Calculated properties

MACE-MPA-0 (machine-learned potential) run on SnAg2Li [P4/mmm, no. 123] finished: volume = 19 Å³/atom [observed: SnAg2Li (Fm-3m): volume = 17.90 Å³/atom (293 K, diffraction)]
PBE run on Ge3SSeTe [I4mm, no. 107] finished: volume = 24 Å³/atom